Simulation summary

PtS [P42/mmc] by DFT-LDA -> V/N 17.9 Å^3/atom [lab value: volume = 18.36 Å³/atom (diffraction)]
orthorhombic SiS2 [Ibam] by MACE-MPA-0+D3(BJ) (machine-learned potential) -> V/N 24.2 Å^3/atom [lab value: volume = 24.96 Å³/atom (diffraction)]